Simulation summary

Crystal, Space group, measured, Method, Result
perovskite potassium magnesium fluoride, -, volume = 12.70 Å³/atom (diffraction), PBEsol, volume 13 Å³ per atom
rocksalt hafnium nitride, "Fm-3m, #225", "Poisson's ratio = 0.25 (cubic), Debye temperature = 291 K (NaCl type, 298 K, diffraction, X-ray Debye-Waller factors)", PBEsol, highest zone-centre vibration of the computed cell 515.1 cm⁻¹; Poisson's ratio (Hill average) 0.254; longitudinal speed of sound in a polycrystal 6.090 km/s; transverse speed of sound in a polycrystal 3.495 km/s; elastic Debye temperature 514.9 K